Q: What does PBEsol give for Zr2CN (Pmmm) (under +3% of biaxial strain in the (100) plane ({110} on the underlying cubic axes))?
A: The density of states N(E) averaged over approximately EF ± 0.4 eV is 0.260 states/eV per atom.

Task: estimate the PBE+D3 result for the (010) surface of Na2Ag3Cl5 (C2/m) (5.9 Å film).
Answer: E_vac − E_VBM 5.11 eV

Q: What does HSE06 give for the (001) surface of gamma-SnF2 (P41212) (6.1 Å film)?
A: The theoretical Eg (direct) is 4.224 eV.

Task: estimate the PBE result for Ta2CSe (P-6m2, no. 187).
Answer: θD^el 445.1 K

Task: estimate the r2SCAN result for sodium ferrite (11-20) (R-3m, no. 166) (7.1 Å thick layer).
Answer: total magnetic moment per atom 1.15 μB/atom

Task: estimate the r2SCAN result for LaLuSc2Al4O12 (C2/m) (remark: doubtful: it includes the strain energy of another functional's geometry).
Answer: E_mix (ref. LaScAl2O6 and LuScAl2O6, both P-3m1) -8.384 meV/atom

Experiment gives SnO2 (Pbcn) a band gap of 3.79 eV (film, (100) face, optical transmittance).
Task: estimate the HSE06@PBE result for the (100) surface of alpha-PbO2-type SnO2 (Pbcn) (4.8 Å film).
Answer: theoretical Eg (direct) 2.800 eV

Q: What does optB88-vdW give for CuInSSe (010) (Cc, no. 9) (12.2 Å thick layer) (remark: doubtful: it includes the strain energy of another functional's geometry)?
A: The specific surface energy is 0.54 J m⁻².

Task: estimate the LDA result for a nanosheet of Ge2NBr (Pmn21, no. 31) (1L nanosheet).
Answer: E_vac − E_VBM 5.38 eV

Q: What does PBE+D3(BJ) give for HfMoS4 (Cm, no. 8)?
A: The volume per atom is 19.0 Å^3/atom.

Q: What does PBEsol give for zircon-type BTaO4 (110) (4.4 Å thick layer)?
A: The average nearest-neighbor distance is 1.586 Å, the geometric slab thickness excluding atomic radii is 4.010 Å and the minimum atomic pair distance r_min is 1.469 Å.

Q: What does r2SCAN+D4 give for a sheet of In3Te2S (remark: doubtful)?
A: The E_vac − E_VBM is 5.70 eV.

Task: estimate the PBEsol result for Ni4GaAl3 (P4/mmm, no. 123).
Answer: a-axis length 5.711 Å and c 2.883 Å

Q: What does LDA give for neutral Va_Hf (site 1 of 2) in Hf3ZrO8 (Amm2, no. 38) (supercell of 24 atoms)?
A: The theoretical maximum gap around the Fermi energy is 3.289 eV and the theoretical energy gap between occupied and unoccupied states is 0.000 eV.

Task: estimate the PET-OMat-S (machine-learned potential) result for PdBiSb (110) (P-1, no. 2) (9.4 Å thick layer).
Answer: specific surface energy 0.40 J m⁻²

Task: estimate the PBEsol result for barium monosilicide (001) (Cmcm, no. 63) (10.2 Å thick layer).
Answer: E_vac − EF 2.58 eV

As measured, bulk Al2O3 (α, R-3c) has a band gap of 8.8 eV (300 K).
Task: estimate the HSE06 result for Rh2O3(II)-type alumina (100) (3.5 Å thick layer).
Answer: theoretical Eg (direct) 4.671 eV

Task: estimate the LDA result for neutral Te_Se in PtSeTe (P3m1, no. 156) (27-atom host supercell, chemical potentials taken from the elemental phases) (remark: doubtful: it includes the strain energy of another functional's geometry).
Answer: E_f 0.13 eV

Q: What does LDA give for In2PAs (11-20) (P3m1, no. 156) (6.3 Å thick layer)?
A: The specific surface energy is 0.67 J m⁻².

Task: estimate the HSE06@PBE result for a nanosheet of WMoO6 (Pm, no. 6) (1L nanosheet) (remark: doubtful).
Answer: E_vac − E_VBM 9.93 eV

Q: What does PBEsol give for AlBN2 (11-20) (R3m, no. 160) (5.7 Å thick layer)?
A: The theoretical VBM–CBM gap is 2.41 eV.

Task: estimate the PBEsol result for β-molybdenum digermanide (001) (4.1 Å thick layer).
Answer: average nearest-neighbor distance 2.613 Å, geometric slab thickness excluding atomic radii 2.587 Å and minimum atomic pair distance r_min 2.587 Å

Task: estimate the PBEsol result for Cl_Se in tiemannite (mercury selenide) (1 out of 16) (remark: doubtful).
Answer: substitution energy -0.25 eV

Q: What does PBEsol give for Y3InO6 (Pc)?
A: The transverse wave speed cT in a polycrystalline solid is 3.284 km s⁻¹ and the θD^el is 460.7 K.

Task: estimate the PET-OMAD-S+D3(BJ) (machine-learned potential) result for rock salt yttrium nitride (001) (Fm-3m, no. 225) (9.8 Å thick layer).
Answer: specific surface energy 1.65 J m⁻²

Task: estimate the AM05 result for RuPtPd4Bi6 (R-3, no. 148).
Answer: density of states N(E) averaged over approximately EF ± 0.4 eV 0.559 states/eV per atom and E_mix (ref. PtPd2Bi3 and RuPd2Bi3, both R-3c) -0.040 meV/atom

Task: estimate the PBE result for InAlN2 (100) (Pna21, no. 33) (5.8 Å thick layer).
Answer: conduction band minimum below the vacuum level 4.12 eV

Q: What does GW (G0W0@PBE) give for LiSe (P63/mmc, no. 194)?
A: The theoretical VBM–CBM gap is 1.04 eV.

Q: What does PBE give for Mo substituting for Nb in Li2NbBiO6 (R3) (1 in 4)?
A: The substitution energy is 1.83 eV.

Q: What does PBEsol give for a neutral B vacancy in RhB (P63/mmc) (32-atom cell, B-rich)?
A: The E_f is 0.76 eV.

Task: estimate the PBE result for α-quartz germanium dioxide (0001) (P3121, no. 152) (11.5 Å thick layer).
Answer: specific surface energy 0.42 J m⁻²

Task: estimate the PBEsol result for In3Ga3Al2As8 (Pm, no. 6).
Answer: E_mix (ref. Ga3AlAs4 and In3AlAs4, both Pm) 7.399 meV/atom